First-principles data

We ran MACE-MPA-0 (machine-learned potential) on Ru2CoNi4 (Imm2, orthorhombic) (remark: without LO-TO splitting) and found that its maximum zone-center phonon frequency (no LO-TO splitting) is 219 cm^-1.
When AgIn3P2Te2 (P-4m2, tetragonal) is calculated with DFT-r2SCAN (remark: without LO-TO splitting), the maximum zone-center phonon frequency (no LO-TO splitting) is 306 cm^-1.
When ZrCoGe2 (P4/nmm, tetragonal) is calculated with MACE-MPA-0 (machine-learned potential) (remark: without LO-TO splitting), the maximum zone-center phonon frequency (no LO-TO splitting) is 294 cm^-1.
When Cr4ZnGa (P4/nmm, tetragonal) is calculated with DFT-PBEsol (remark: not the ground state; doubtful; without LO-TO splitting), the maximum zone-center phonon frequency (no LO-TO splitting) is 343 cm^-1.
When Ti2Co3Rh3 (R-3m, rhombohedral) is calculated with PET-OMat-S (machine-learned potential) (remark: without LO-TO splitting), the maximum zone-center phonon frequency (no LO-TO splitting) is 291 cm^-1.
Measurements on AgGaO2 (3-layer polytype, R-3m) find a highest zone-centre phonon of 674 cm⁻¹ (powder, Raman). When 2H-AgGaO2 (P63/mmc) is calculated with MACE-MPA-0 (machine-learned potential) (remark: without LO-TO splitting), the maximum zone-center phonon frequency (no LO-TO splitting) is 630 cm^-1.
When Fe2CrMn (Fm-3m, cubic) is calculated with DFT-PBEsol (remark: without LO-TO splitting), the maximum zone-center phonon frequency (no LO-TO splitting) is 269 cm^-1.
When unstrained MgSiO3 (R-3) is measured, the highest zone-centre phonon is 802 cm⁻¹ (powder, 293 K, Raman spectroscopy). We ran DFT-PBEsol on MgSiO3 (P21/c) (+3% biaxial strain in the (100) plane, other dimensions held) (remark: without LO-TO splitting) and found that its maximum zone-center phonon frequency (no LO-TO splitting) is 1087 cm^-1.
We ran DFT-PBEsol on MgPdO3 (P6_3/mmc, hexagonal) (remark: without LO-TO splitting) and found that its maximum zone-center phonon frequency (no LO-TO splitting) is 774 cm^-1.
We ran DFT-r2SCAN on MoRuCoAl (Pmmm, orthorhombic) (remark: without LO-TO splitting) and found that its maximum zone-center phonon frequency (no LO-TO splitting) is 364 cm^-1.
We ran DFT-PBEsol on Pd2Bi (Cmc21) (remark: without LO-TO splitting) and found that its maximum zone-center phonon frequency (no LO-TO splitting) is 174 cm^-1.
When Rb2GeClBr3 (Immm, orthorhombic) is calculated with DFT-PBEsol (remark: without LO-TO splitting), the maximum zone-center phonon frequency (no LO-TO splitting) is 127 cm^-1.
When C24H12Cl6 (P-1, triclinic) is calculated with rVV10 (remark: without LO-TO splitting), the maximum zone-center phonon frequency (no LO-TO splitting) is 3177 cm^-1.
We ran MACE-MPA-0 (machine-learned potential) on KNaSrCaCl6 (R3) (remark: without LO-TO splitting) and found that its maximum zone-center phonon frequency (no LO-TO splitting) is 228 cm^-1.
When FeNi2Ag (P4/mmm, tetragonal) is calculated with SevenNet-0 (machine-learned potential) (remark: doubtful: it relaxed to a cell whose proportions differ from the given one's by over 8%; without LO-TO splitting), the maximum zone-center phonon frequency (no LO-TO splitting) is 239 cm^-1.
We ran PET-OMAD-S (machine-learned potential) on Mo6SnPb (Pm-3, cubic) (remark: without LO-TO splitting) and found that its maximum zone-center phonon frequency (no LO-TO splitting) is 240 cm^-1.